Calculated properties

[r2SCAN] NbTaTi2 (space group Fm-3m): total magnetic moment per atom = 0.00 μB per atom
[HSE06] HfZnF6 (space group Fm-3m): computed E_g = 8.65 eV
[RPBE] half-Heusler MgCuBi (space group F-43m), (110) surface (remark: on (110), next to Bi, Cu and Mg): E_ads(dissociated O2, adjacent fragments, RPBE) = -4.60 eV
[r²SCAN+rVV10] Mg2BaS3 (space group Immm): modulus of rigidity = 34 GPa, Young's modulus = 86 GPa
[r2SCAN] In2BiS4 (space group P4/nnc): formation enthalpy = -0.63 eV atom⁻¹
[r2SCAN] Mn3Ta (space group P3m1): bulk elastic modulus = 107 GPa
[HSE06] GaGd3O (space group Pm-3m): computed E_g = 0.00 eV
[r²SCAN+rVV10] GaMg2CuSe4 (space group Pmn21): modulus of rigidity = 21 GPa, Young's modulus = 56 GPa
[the study of adsorption in HSE06 (starting from r²SCAN's structures)] V2Cd2O7 (110) surface (space group C2/m): H adsorption energy (HSE06) = -0.33 eV
[r2SCAN] Co6Si2B (20-21) surface (space group P-62m): specific surface energy = 2.35 J m-2
[r2SCAN] FeTlSe2 (space group C2/m): volume per atom = 27.2 Å^3/atom; vs measured: volume 25.75 Å³/atom (diffraction)
[r2SCAN] KRb3O2 (space group C2/m): formation enthalpy = -1.09 eV atom⁻¹
[HSE06] Zn2P2Se6 (space group C2/m): computed E_g = 2.17 eV
[DD-r²SCANH with spin-orbit coupling] Rb2NaZn2H5C4O14 (space group P21/c): difference between the lowest direct and fundamental band gaps (E_dir − E_g) in DD-r2SCANH = 0.00 eV
[r2SCAN] Mn2Mg3LaO8 (space group Amm2): computed E_g = 0.00 eV
[r²SCAN+rVV10] AgPdHf4 (space group P4/mmm): mass per unit volume = 13.09 g/cc, signed distance to the hull of all other phases (positive above) = 2 meV atom⁻¹, cohesive energy (E_coh) = 6.04 eV atom⁻¹, density of states at the Fermi energy = 0.58 per eV per atom